Calculated properties

hexagonal NF<sub>3</sub> (P6<sub>3</sub>mc) (scheme: MBD, parts: molecules) was studied in PBE+MBD, where its volume calculated with PBE plus many-body dispersion (MBD) equals 17.03 Å³/atom and its lattice energy E<sub>latt</sub> at the PBE+MBD level equals 12.5 kJ/mol. Within PBEsol, tetragonal Pb<sub>2</sub>RbCl<sub>5</sub> (I4/mcm) is found to have a density of 5.00 g/cm^3. As measured, Pb2RbCl5 (monoclinic, P21/c) has a density of 5.041 g/cm³. Within r²SCAN, GaSi2As (I-42d) is found to have a computed E<sub>g</sub> of 0.73 eV. monoclinic Na<sub>4</sub>O<sub>3</sub> (P2/m) was studied in r²SCAN+rVV10, where its formation energy equals -1.25 eV per atom. Within r²SCAN, CaGa2As2 (R-3m) is found to have a net spin moment of 0.00 μB/atom. triclinic ZnLiBO<sub>3</sub> (P-1) was studied in r²SCAN, of the electrons alone, where its double refraction equals 0.071 and its refractive index n equals 1.726. Within r²SCAN+rVV10, orthorhombic TcP<sub>2</sub> (Pnnm) is found to have a volume of 15.0 Å³/atom. trigonal InCaSeBr<sub>3</sub> (P3m1) was studied in r²SCAN+rVV10 (remark: or more), where its hole effective mass in the heaviest direction equals 50 m_0. Within r²SCAN+rVV10, monoclinic NbHg<sub>2</sub>Cl<sub>7</sub> (Cc) is found to have a density of 4.63 g/cm^3, a decomposition energy ΔE<sub>d</sub> (compound minus competing phases) of 17 meV/atom and a cohesion energy of 2.97 eV per atom. Within r²SCAN, defect chalcopyrite Ga<sub>2</sub>HgS<sub>4</sub> is found to have a formation energy of -0.68 eV per atom. orthorhombic CuNaRb<sub>2</sub>S<sub>2</sub> (Ibam) was studied in r²SCAN+rVV10, where its volume equals 26.1 Å³/atom. antifluorite Li2S (Fm-3m) was studied in vdW-DF3-opt2, where its volume equals 15.1 Å³/atom. When it is measured, the volume is 15.62 Å³/atom (diffraction). Within r²SCAN, cubic InCd<sub>2</sub>Y (Fm-3m) is found to have a formation energy of -0.27 eV per atom. DyN2Th (R-3m) was studied in PBEsol, at 300 K with vibrations, where its atomic volume at room temperature with phonon contributions (PBEsol) equals 15.74 Å³/atom. monoclinic BaSbS<sub>3</sub> (P2<sub>1</sub>/c) was studied in r²SCAN, where its formation energy equals -1.11 eV per atom. Within PBE, rhombohedral IrMgLi<sub>2</sub>Si (R3m) is found to have a net spin moment of 0.00 μB/atom. Within r²SCAN, rhombohedral Cu<sub>2</sub>Pt<sub>2</sub>Li (R-3m) is found to have a formation energy of -0.31 eV per atom. tetragonal In<sub>6</sub>Cd<sub>4</sub>Rb<sub>3</sub> (I4/mmm) was studied in r²SCAN+rVV10, where its formation energy equals -0.05 eV per atom. orthorhombic Ti<sub>3</sub>O<sub>4</sub>F<sub>4</sub> (Cmmm) was studied in r²SCAN, where its electronic dielectric constant equals 4.47, its wavenumber of the softest optical phonon equals -13 cm⁻¹, its frequency of the highest optical mode at the Γ point (LO–TO splitting included) equals 1005 cm⁻¹, its maximum principal refractive index n<sub>max</sub> equals 2.42 and its largest principal value of Z*(Ti) equals 9.72 e. Within r²SCAN, tetragonal PbTl<sub>4</sub>Mg<sub>4</sub>Na (P4/m) is found to have a formation energy of -0.08 eV per atom. tetragonal Sn<sub>2</sub>InBr<sub>5</sub> (I4/mcm) was studied in r²SCAN, averaged at 300 K, where its average hole effective mass equals 1.18 m_0. Within r²SCAN+rVV10, trigonal CuLi<sub>2</sub>B (P-3m1) is found to have a volume of 12.5 Å³/atom. monoclinic SnAc<sub>2</sub>ZnO<sub>6</sub> (P2<sub>1</sub>/c) (temperature: 300) was studied in Boltzmann equation in PET-MAD, on a structure that the potential relaxed and DFT didn't, where its average κ<sub>L</sub> at room temperature (MLIP, BTE) equals 1.89 W/mK, its MLIP-BTE lattice thermal conductivity κ<sub>L</sub> in the best-conducting direction at room temperature equals 1.95 W/mK, its smallest principal value of the MLIP-based BTE lattice thermal conductivity tensor at room temperature equals 1.84 W/mK, its MLIP-based Boltzmann-transport lattice thermal conductivity anisotropy (highest/lowest direction) at room temperature equals 1.06, its MLIP-BTE average κ<sub>lat</sub> at room temperature with no isotope scattering equals 1.90 W/mK and its MLIP-predicted mean relative line width of the phonon modes at room temperature from the Peierls-Boltzmann equation equals 5.1 %. Within PBEsol, orthorhombic SnNiSc (Pnma) is found to have a formation energy of -0.68 eV per atom.